First-principles data

[DFT (r2SCAN)] AgAu₂Bi (P4/mmm): calculated band gap including spin-orbit coupling = 0.00 eV
[hybrid DFT (HSE06)] BaRu₂Sb₂ (I4/mmm): calculated band gap including spin-orbit coupling = 0.00 eV
[DFT (r2SCAN)] U (Cmcm): calculated band gap including spin-orbit coupling = 0.00 eV [experimental value: band gap 0 eV (a metal, no gap)]
[DFT (r2SCAN)] La₂MgIr₃Si₄ (P4̄m2): calculated band gap including spin-orbit coupling = 0.00 eV
[DFT (r2SCAN)] La₃Ir₂Al₄ (C2/m): calculated band gap including spin-orbit coupling = 0.00 eV
[DFT (r2SCAN)] Y₄SiTeS₂ (P2/m): calculated band gap including spin-orbit coupling = 0.00 eV
[DFT (r2SCAN)] La2Rh3ZnSb4 (P-4m2): calculated band gap including spin-orbit coupling = 0.00 eV
[DFT (r2SCAN)] La₃IrGa₃ (C2/m): calculated band gap including spin-orbit coupling = 0.00 eV